1. Al4B3P7 [#8], (001) biaxial strain, ε = +1%: PBE (remark: doubtful) electron effective mass m* 0.37 m0
2. α-LiAlO2, +1% uniaxial deformation along [0001]: PBEsol+D3(BJ) elastic strain energy 0.595 meV/atom, σ (uniaxial, tension positive) 2.667 GPa
3. WMoTe4 [P-6m2], +1.6% uniaxial strain along [1-100]: vdW-DF-cx elastic strain energy 2.737 meV/atom, σ (uniaxial, tension positive) 2.010 GPa
4. In5GaSe6, sheet: PBEsol (remark: doubtful) E_vac − E_CBM 4.28 eV
5. SiGe [P63/mmc]: PBE density ρ 4.548 g/cm³, average distance from each atom to its closest neighbor 2.642 Å, a-axis length 3.814 Å, unit-cell edge length c 5.839 Å, min. NN distance for Si 2.642 Å
6. A15 Nb3Au, -3% uniaxial deformation along [111]: r2SCAN (remark: doubtful: the average over energy may be far from the value at the Fermi level itself, and can even change the other way) DOS within ~0.2 eV of EF 1.355 states/eV per atom
7. MgCd2O3 [#156]: PBE C33 179.5 GPa, C44 18.73 GPa, Poisson's ratio νH in the Hill approximation 0.384, polycrystalline longitudinal sound velocity 4.868 km/s, transverse elastic wave velocity in the polycrystal 2.110 km/s, elastic-constant Debye temperature TD 286.1 K
8. cubic BiF3, initially in the Fm-3m phase: PBEsol formation energy -2.20 eV atom⁻¹ [lab value: formation enthalpy = -904 kJ/mol (cubic)]
9. thortveitite-type Zn2V2O7: PBEsol electron effective mass m* 1.34 m0
10. CdSn3O4, sheet, in-plane uniaxial ε = +2%, ⊥ shortest lattice translation, other dimensions kept constant: HSE06@PBE (remark: doubtful) valence band maximum below the vacuum level 5.12 eV
11. MoP [P-6m2], -2.4% uniaxial strain along [0001], other dimensions held: RPBE+SOC DOS within ~0.2 eV of EF 0.392 states/eV per atom, mean Fermi speed 6.165 10⁵ m/s
12. WMoS2Se2 [#8], +3.6% uniaxial deformation along [001]: PET-OMAD-S+D3(BJ) (machine-learned potential) elastic strain energy 13.56 meV/atom, σ (uniaxial, tension positive) 6.831 GPa
13. LiAgTa2O6 [#146], (0001) biaxial strain, ε = -3%: PBE a-axis length 5.257 Å, unit-cell edge length c 14.31 Å, density ρ 8.327 g/cm³, average distance from each atom to its closest neighbor 1.990 Å, minimum distance from Ta to its nearest neighbors 1.938 Å, d_max from Ta to its first coordination shell 2.067 Å
14. RuCu [#166]: PBE DOS within ~0.2 eV of EF 1.189 states/eV per atom, mean Fermi speed 3.827 10⁵ m/s
15. Sn3P4 [#176]: PET-OMat-S (machine-learned potential) C44 15.18 GPa, Poisson's ratio νH in the Hill approximation 0.327, polycrystalline longitudinal sound velocity 3.795 km/s, transverse elastic wave velocity in the polycrystal 1.923 km/s, elastic-constant Debye temperature TD 206.6 K
16. Zr5Al2C3 [#166]: r2SCAN DOS within ~0.2 eV of EF 0.248 states/eV per atom
17. κ-Co3AlC [Pm-3m], +4.5% shear strain between [110] and [001]: WC (remark: doubtful) DOS within ~0.2 eV of EF 0.524 states/eV per atom
18. Ca2Sb [#139], at the lattice parameters of La2Sb: PBEsol incompressibility 29 GPa
19. Rb2NiF6 [#225]: PBE a-axis length 8.624 Å, density ρ 3.559 g/cm³, average distance from each atom to its closest neighbor 2.092 Å [lab value: a = 8.462 Å (diffraction)]
20. GaAlSb2 [#12], (001) biaxial strain, ε = -1%: r2SCAN a-axis length 6.512 Å, b 4.959 Å, unit-cell edge length c 6.546 Å, density ρ 6.152 g/cm³, average distance from each atom to its closest neighbor 2.809 Å, minimum distance from Sb to its nearest neighbors 2.788 Å
21. GaSBr, sheet, at the lattice parameters of CrSBr: PW91 E_vac − E_CBM 4.91 eV
22. CoNiSn2 [P4/mmm]: PBE density ρ 9.209 g/cm³, average distance from each atom to its closest neighbor 2.746 Å, a-axis length 3.170 Å, unit-cell edge length c 6.371 Å, average distance from the Sn site to its 14 nearest neighbors 2.932 Å
23. low quartz (SiO2): rSCAN calculated energy gap 6.19 eV [lab value: band gap = 8.9 eV (α-quartz)]
24. cubic SrTiO3 [#221]: PBEsol0 calculated energy gap 3.94 eV [lab value: band gap = 3.2 eV (cubic perovskite)]